compound & symmetry & case & method & calculated band gap E$_{g}$ [eV] & measured \\
\hline
Nb$_{2}$ZrCN$_{2}$ & I4/mmm, no. 139 & - & HSE06 hybrid DFT & 0.00 & - \\
Sr2AlAsO6 & Fm-3m & +1% uniaxial strain along [111] & HSE03 & 2.89 & - \\
In$_{8}$P$_{3}$As$_{4}$Sb & Pm, no. 6 & - & PBEsol0 & 1.04 & - \\
B1 GaN & - & uniaxially strained by -1% along [001] & sX-LDA & 1.56 & unstrained GaN (phase not stated): band gap 3.4 eV (direct, approximate) \\
TeSe3O & P1 & +2% biaxial strain in the (010) plane, other dimensions held & HSE06 hybrid DFT & 2.15 & - \\
KNbO3 & Amm2 & +2.4% biaxial strain in the (001) plane, other dimensions held & DFT (PBEsol) & 2.04 & - \\
fcc Au & - & - & HISS & 0.00 & band gap 0 eV (a metal, no gap) \\
rocksalt PbTe & - & - & PBE0 & 1.90 & band gap 0.3 eV (298 K) \\